DFT results

PET-OMAD-S (machine-learned potential) gives NbAs (niobium monoarsenide) [I4_1md] a bulk elastic modulus of 155 GPa. Measurements on NbAs (I41md) find a bulk modulus of 180 GPa (tetragonal, high-pressure XRD).

PBEsol gives ordered Sn0.25Si0.75 [P3m1] (-2.4% biaxial strain in the (0001) plane) a bulk elastic modulus of 86 GPa.

PBEsol predicts that NaLuS2 (sodium lutetium sulfide) [C2/m] has a bulk elastic modulus of 52 GPa.

rev-vdW-DF2 predicts that 3R-tungsten(IV) sulfide has a bulk elastic modulus of 59 GPa. When WS2 (P63/mmc) is measured, the bulk modulus is 61 GPa.